Simulation summary

With HSE06, we obtain for Cu$_2$CdGeSe$_3$Te in Cm (remark: doubtful: it includes the strain energy of another functional's geometry) a formation energy of -0.4 eV/atom. Calculations on Ti$_2$S$_2$SeTe in Pm with PET-OMAD-S (machine-learned potential) (remark: doubtful: it includes the strain energy of another functional's geometry) yield a formation energy of -1.0 eV/atom. Calculations on In$_3$AlP$_2$Sb$_2$ in Amm2 with r2SCAN yield a formation energy of -0.3 eV/atom. Calculations on Pt$_5$GeP in P4/mmm with HSE06 (remark: doubtful: it includes the strain energy of another functional's geometry) yield a formation energy of -0.4 eV/atom. With RPA@r2SCAN, we obtain for HfSeI$_2$ in R3m a formation energy of -0.7 eV/atom. Calculations on Co2B3 in P63/mmc with r2SCAN+rVV10 yield a formation energy of -0.1 eV/atom. Calculations on HfTa$_4$Fe in C2/m with HSE06 (remark: doubtful) yield a formation energy of 0.2 eV/atom. With r2SCAN, we obtain for AgHF$_2$ in P6$_3$/mmc a formation energy of -1.4 eV/atom. In the lab, UO3 (Pm-3m) shows a formation enthalpy of -1209 kJ/mol, or -3.133 eV/atom (298.15 K, evaluated calorimetric data). Calculations on UO3 in Pm-3m with r2SCAN yield a formation energy of -3.2 eV/atom. With r2SCAN+rVV10, we obtain for NbRhPtPd in P4mm (remark: doubtful: it includes the strain energy of another functional's geometry) a formation energy of -0.4 eV/atom. Calculations on Sb2O2Se in Immm with MACE-MPA-0 (machine-learned potential) yield a formation energy of -0.8 eV/atom. Calculations on FeMnPt4Ni4 in P4mm with PBEsol (remark: not the ground state) yield a formation energy of -0.1 eV/atom. With r2SCAN, we obtain for Ge$_3$Si$_4$C$_5$ in P3m1 a formation energy of 0.7 eV/atom. With r2SCAN, we obtain for Ca$_2$Sn$_2$SeS$_3$ in I4/mmm a formation energy of -1.4 eV/atom. Calculations on TlCu2InCl6 in R-3 with PET-OMat-S (machine-learned potential) yield a formation energy of -1.0 eV/atom. With PBEsol, we obtain for HfTiMoCo in P4mm a formation energy of -0.2 eV/atom. With r2SCAN, we obtain for CuBa$_2$Fe$_2$N$_3$ in C2/c a formation energy of -0.6 eV/atom. Calculations on Rb$_2$NaNF$_6$ in Fm$\bar{3}$m with SevenNet-0 (machine-learned potential) yield a formation energy of -1.6 eV/atom. With LDA, we obtain for Rb$_2$Al$_2$As$_2$O in C2/m a formation energy of -1.3 eV/atom. With SevenNet-l3i5 (machine-learned potential), we obtain for Cu$_2$MgGeS$_2$Te$_2$ in C2 a formation energy of -0.4 eV/atom. Calculations on NbMoInC in P$\bar{3}$m1 with r2SCAN+SOC yield a formation energy of -0.3 eV/atom. With MS-B86bl, we obtain for Hf$_4$CO in Pmmm (remark: doubtful: it includes the strain energy of another functional's geometry) a formation energy of -1.2 eV/atom. Calculations on Co$_2$Pt$_2$Cu$_3$ in C2/m with PBEsol yield a formation energy of 0.0 eV/atom. With HSE06, we obtain for Fe$_7$Ni$_2$ in P$\bar{3}$m1 (remark: doubtful: it includes the strain energy of another functional's geometry) a formation energy of -0.1 eV/atom. Calculations on Mo2GaC in R-3m with PBEsol yield a formation energy of -0.1 eV/atom. With PBEsol, we obtain for Rh$_2$CuGe in Fm$\bar{3}$m a formation energy of -0.4 eV/atom. With PBEsol, we obtain for CsMnFeO$_6$ in P$\bar{3}$1m (remark: not the ground state; doubtful) a formation energy of -1.3 eV/atom. With PET-OMAD-S (machine-learned potential), we obtain for CuAsSe4 in I-4 a formation energy of 0.1 eV/atom. Calculations on Re2MoTe6 in C2/m with r2SCAN+rVV10 (remark: doubtful: two programs disagree under rev-vdW-DF2) yield a formation energy of 0.0 eV/atom. With HSE06, we obtain for CdV2O4 in Cmcm (remark: not the ground state; doubtful: it relaxed to a cell whose proportions differ from the given one's by over 8%) a formation energy of -2.2 eV/atom. With r2SCAN, we obtain for In$_3$Se in R$\bar{3}$m a formation energy of -0.3 eV/atom. Calculations on Al4Se3S in P3m1 with LDA (remark: doubtful: it includes the strain energy of another functional's geometry) yield a formation energy of -0.7 eV/atom.